We ran DFT-r2SCAN on MgAl3SiP5 [P21] and found that its atomic volume is 21 Å3/atom.
We ran r2SCAN+U on Ag<sub>5</sub>NiCo<sub>3</sub>MnO<sub>10</sub> [C2, no. 5] and found that its atomic volume is 11 Å3/atom.
We ran DFT-HSE06 on the thorium arsenide Th<sub>3</sub>As<sub>4</sub> [P4/nmm, no. 129] and found that its atomic volume is 26 Å3/atom.
When the platinum titanium oxide PtTiO<sub>4</sub> [Pnma, no. 62] is calculated with DFT-r2SCAN, the atomic volume is 12 Å3/atom.
When Gd<sub>2</sub>Y<sub>2</sub>O<sub>4</sub>TeF<sub>2</sub> [P2<sub>1</sub>/c, no. 14] is calculated with DFT-r2SCAN, the atomic volume is 17 Å3/atom.
When V2Be3Zn [P63/mmc] is calculated with DFT-PBEsol, the atomic volume is 10 Å3/atom.
We ran DFT-HSE06 on Be2Ga4Sn2SiO14 [P1] and found that its atomic volume is 10 Å3/atom.
When Cu2In6O5Br5 [Pmmn] is calculated with DFT-r2SCAN, the atomic volume is 22 Å3/atom.
When PrOs2 (Fd-3m) is measured, the volume is 18.75 Å³/atom (diffraction). We ran DFT-r2SCAN on MgZn2-type PrOs<sub>2</sub> and found that its atomic volume is 19 Å3/atom.
We ran DFT-PBEsol on the tantalum niobium molybdenum sulfide TaNb<sub>2</sub>MoS<sub>2</sub> [P4mm, no. 99] and found that its atomic volume is 16 Å3/atom.
When ZrRuPo [F-43m] is calculated with DFT-r2SCAN, the atomic volume is 22 Å3/atom.
We ran DFT-r2SCAN on the potassium lanthanum platinum oxide KLaPt<sub>2</sub>O<sub>6</sub> [Pmn2<sub>1</sub>, no. 31] and found that its atomic volume is 13 Å3/atom.
We ran r2SCAN+rVV10 on K4(O2)Cl2 [I4/mmm] and found that its atomic volume is 26 Å3/atom.
We ran DFT-PBEsol on the titanium vanadium silicide TiVSi<sub>4</sub> [F222, no. 22] and found that its atomic volume is 13 Å3/atom.
When Si<sub>2</sub>O<sub>3</sub>Se [Ima2, no. 46] is calculated with r2SCAN+rVV10, the atomic volume is 18 Å3/atom.
When the thorium hafnium oxide ThHf<sub>2</sub>O<sub>6</sub> [C2/m, no. 12] is calculated with PBE0, the atomic volume is 15 Å3/atom.